Calculated properties

crystal & space group & case & theory & calculated bandgap [eV] & experiment \\
\hline
orthorhombic B5P2AsSb2 & Imm2, No. 44 & (010) face, 3.4 Å thick & DFT (PBEsol) & 0.99 & - \\
hexagonal TaMo2CN2 & P-6m2, No. 187 & (11-20) face, 8.7 Å thick & optB88-vdW & 0.00 & - \\
hexagonal NbCrGaC & P6_3mc, No. 186 & (11-20) face, 4.5 Å thick & HSE06 hybrid DFT & 0.00 & - \\
TiNi3Zn2 & P4/mmm & (110) surface, 7.7 Å film & WC & 0.00 & - \\
Nb3Si2 & P4/mbm & (100) surface, 10.1 Å film & HSE06 hybrid DFT & 0.00 & - \\
orthorhombic TiV3In2 & Amm2, No. 38 & - & AM05 & 0.00 & - \\
tetragonal Hf4Ta3NbN4 & I4mm, No. 107 & - & SG4 & 0.00 & - \\
CaCoSi & P4/nmm & (100) surface, 17.4 Å film & HSE06 hybrid DFT & 0.00 & - \\
rutile HfO2 & P42/mnm & - & DFT (PBEsol) & 3.89 & HfO2 (phase not stated): band gap = 5.6 eV \\
MgCr5Se8 & F-43m & - & optB88-vdW & 0.00 & - \\
monoclinic Zr2Ti2C3 & C2/m, No. 12 & - & HSE06 hybrid DFT & 0.00 & - \\
tetragonal Y5SiSe4 & I4/m, No. 87 & (100) face, 18.1 Å thick & DFT-LDA & 0.00 & - \\
monoclinic Cs2Tl3Cl5 & C2/m, No. 12 & - & HSE06 hybrid DFT & 3.96 & - \\
tetragonal Hf3MnPd2 & P4mm, No. 99 & - & HSE06 hybrid DFT & 0.00 & - \\
tetragonal Co3Pt & I4/mmm, No. 139 & (100) face, 7.2 Å thick & HSEsol & 0.00 & - \\
rhombohedral KNa2Au3P2 & R-3m, No. 166 & - & HSE06 hybrid DFT & 0.71 & - \\
tetragonal Na2TlPS4 & I-42m, No. 121 & (100) face, 14.1 Å thick & HISS+SOC & 3.42 & - \\
CsCl2 & I4/mmm & (100) surface, 9.4 Å film & HSE12s & 3.62 & - \\
orthorhombic BaS3 (barium trisulfide) & Aea2, No. 41 & - & r2SCAN meta-GGA & 1.43 & BaS3 (P-421m): band gap = 2.51 eV (nanostructure, diffuse reflectance) \\
orthorhombic Nb8Fe & Fmmm, No. 69 & (010) face, 4.8 Å thick & HISS & 0.00 & - \\
monoclinic In4Bi & C2/m, No. 12 & (001) face, 5.5 Å thick & HSE12s & 0.00 & - \\
trigonal Ca2IrZn6 & P-3m1, No. 164 & (0001) face, 6.0 Å thick & r2SCAN meta-GGA & 0.00 & - \\
tetragonal Ti2Fe & I4/mmm, No. 139 & (110) face, 10.4 Å thick & HSE06 hybrid DFT & 0.00 & - \\
rhombohedral Sc4PtCu2Al & R-3m, No. 166 & (11-20) face, 9.2 Å thick & HSE06 hybrid DFT & 0.00 & - \\